formula & space group & system & method & remark & result & observed \\
\hline
TiSi$_6$C$_7$ & R3m & +0.75% biaxial strain in the (0001) plane & PBEsol & - & out-of-plane strain normal to (0001) -0.222 % & - \\
anatase-type SnO$_2$ & I4$_1$/amd & +2.4% biaxial strain in the (001) plane & GW (G₀W₀@PBE) & - & calculated VBM–CBM gap 2.91 eV & unstrained SnO2 (tetragonal): band gap 3.6 eV (bulk value) \\
Na3AsSe3 & P213 & +2.4% biaxial strain in the (001) plane & HSE03 & - & calculated smallest direct gap 2.664 eV & - \\
L12 FePd$_3$ & - & - & PBE & - & lowest zone-centre optic mode frequency (negative when imaginary) 124.8 cm⁻¹ & - \\
Hg$_2$GeSe$_4$ & I$\bar{4}$ & +1.5% biaxial strain in the (100) plane, other dimensions held & PBEsol & - & energy relative to the unstrained structure 2.309 meV/atom; average of the two in-plane principal stresses (tension taken as positive) 0.984 GPa & - \\
Ca2BiTaO6 & I4/m & - & PBEsol & - & formation enthalpy -2.61 eV atom⁻¹ & - \\
rock-salt ScN & Fm-3m & - & SevenNet-0 (machine-learned potential) & - & bulk modulus B$_0$ 179 GPa & bulk modulus 221 GPa (powder, synchrotron XRD in a diamond anvil cell to 53.9 GPa) \\
Zr$_2$NbN$_3$ & P$\bar{3}$m1 & - & WC & - & formation enthalpy -1.91 eV atom⁻¹ & - \\
BeZn$_4$Te$_5$ & I$\bar{4}$m2 & - & PET-OMAD-S (machine-learned potential) & without LO-TO splitting & top zone-centre optical mode 463 cm⁻¹ & - \\
Ba$_2$LaSbO$_6$ & R$\bar{3}$ & - & PBE & - & C$_{13}$ 81.87 GPa; C$_{33}$ 163.7 GPa & - \\
Ti$_3$CoNi$_4$Si$_4$ & Pm & - & PET-OMat-S (machine-learned potential) & - & volume 12.7 Å3/atom & - \\
PtNi$_3$SiGe$_3$ & Pm & -0.8% uniaxial strain along [001] & PBE & - & volume 14.1 Å3/atom & - \\
LaBi$_2$TiO$_6$ & P3m1 & - & PBE & - & net magnetization 0.10 μB/atom & - \\
GeCP$_2$H$_5$I$_3$ & Amm2 & on the lattice of SnCP2H5I3 & PBE+D3(BJ) & - & electron effective mass m* 0.34 m_e & - \\
CuPt-ordered Ga$_{0.5}$Al$_{0.5}$As & - & - & PBEsol & - & electron effective mass m* 0.06 m_e & - \\
YLiS$_2$O$_8$ & Amm2 & at 15 GPa & LDA & - & calculated smallest direct gap 5.588 eV & - \\
BiSBr & - & sheet, +1.5% biaxial strain in its plane & r²SCAN & doubtful & orientationally averaged effective hole mass (harmonic average) 0.310 m_e & - \\
delta-WN & - & -0.75% biaxial strain in the (0001) plane & r²SCAN & - & DOS within ~0.2 eV of E$_F$ 0.494 states/eV per atom; ⟨v$_F$⟩ 7.343 10⁵ m/s; energy relative to the unstrained structure 1.999 meV/atom; average of the two in-plane principal stresses (tension taken as positive) -4.248 GPa & - \\
ordered In$_{0.75}$Al$_{0.25}$N & C2/m & -1% uniaxial strain along [010] & HSE06@PBE & - & calculated smallest direct gap 1.690 eV & - \\
PbSiCSn & R3m & - & rev-vdW-DF2 & - & volume 20.9 Å3/atom & - \\
Zr$_2$Si & I4/mcm & +1.5% biaxial strain in the (001) plane & PET-MAD-S 1.6 (machine-learned potential) & - & energy relative to the unstrained structure 6.346 meV/atom; average of the two in-plane principal stresses (tension taken as positive) 3.408 GPa & - \\
AlB5N6 & P3m1 & - & PET-OMat-S+D3(BJ) (machine-learned potential) & - & volume 6.6 Å3/atom & - \\
ordered Cd$_{0.5}$Zn$_{0.5}$Te & P$\bar{4}$m2 & +2.4% biaxial strain in the (110) plane & PET-OMat-S (machine-learned potential) & without LO-TO splitting & top zone-centre optical mode 159 cm⁻¹ & - \\
Cd3S2Se & P3m1 & -1% biaxial strain in the (0001) plane & PBE & - & energy relative to the unstrained structure 1.779 meV/atom; average of the two in-plane principal stresses (tension taken as positive) -0.895 GPa & - \\